Calculated properties

Q: What does r2SCAN+D3(BJ) give for WSSe (P-6m2) ((0001) in-plane biaxial strain of +1%)?
A: The ε_zz (z normal to the (0001) plane) is -0.405 %.

Q: What does r²SCAN give for BaSrNi6 (R-3m) (pressure: 6 GPa)?
A: The unit-cell edge length a is 3.991 angstrom, the lattice parameter c is 30.16 angstrom, the calculated density is 6.910 g/cc, the average nearest-neighbor distance is 2.438 angstrom, the minimum distance from Sr to its nearest neighbors is 2.757 angstrom and the maximum first-shell Sr–neighbour separation r_max is 2.757 angstrom.

Task: estimate the PBEsol result for TiNi3 (P63/mmc).
Answer: atomic volume 11.3 Å3/atom

Q: What does SevenNet-0 (machine-learned potential) give for Ni4CoAl5 (P4/mmm)?
A: The atomic volume is 11.9 Å3/atom.

Q: What does HSE06 give for BaSn2Te3 (P-3m1)?
A: The calculated minimum vertical band gap is 0.971 eV and the m_h* (harmonic average over directions) is 0.216 mₑ.

Task: estimate the HISS result for Ag2CuAu9 (C2/m).
Answer: N(E) within ~0.4 eV of E_F 0.208 states/eV per atom

Task: estimate the MACE-MPA-0 (machine-learned potential) result for Au2Cu3NiIn2 (Amm2).
Answer: E_f -0.03 eV/atom

Q: What does HSE12s give for GeSi7C2 (Imm2)?
A: The calculated band-gap energy is 0.00 eV.

Task: estimate the SevenNet-l3i5 (machine-learned potential) result for BaSrScTiO6 (F-43m).
Answer: atomic volume 13.6 Å3/atom

Q: What does LDA give for Mg2Ge2P3As (C2)?
A: The E_f is -0.26 eV/atom.

Q: What does PET-OMat-S (machine-learned potential) give for Ti2NbVSi4 (Pmmm) ((010) in-plane biaxial strain of -1.5%)?
A: The atomic volume is 14.4 Å3/atom.

Q: What does mBJ give for In2AlAs3 (Imm2)?
A: The calculated band-gap energy is 1.18 eV.

Q: What does LDA give for SiCl2F3Br (Cmce) (pressure: 0.5 GPa)?
A: The calculated band-gap energy is 2.14 eV.

Q: What does r²SCAN give for Ba2CoWO6 (Fm-3m)?
A: The net magnetization is 0.30 μ_B/atom.
Experiment gives it a saturation moment per atom of 0.21 μB (in a saturating field, 1.6 K, pulsed-field magnetization).

Task: estimate the SevenNet-l3i5 (machine-learned potential) result for BaSrIn4O8 (P-31m).
Answer: E_f -1.80 eV/atom

Task: estimate the r²SCAN result for Ag2PbSnO4 (P-6m2) (at 3 GPa).
Answer: unit-cell edge length a 3.900 angstrom, lattice parameter c 9.870 angstrom, calculated density 7.735 g/cc, average nearest-neighbor distance 2.150 angstrom and change in cell volume -2.972 %